r2SCAN gives NiPd2Zn [I4/mmm] a mean atomic volume of 13.4 Å3/atom.
PBE gives A-site-ordered perovskite Ru₄Cu₃NaO₁₂ a mean atomic volume of 10.2 Å3/atom. In the lab, Ru4Cu3NaO12 (Im-3) shows a volume of 10.16 Å³/atom (diffraction).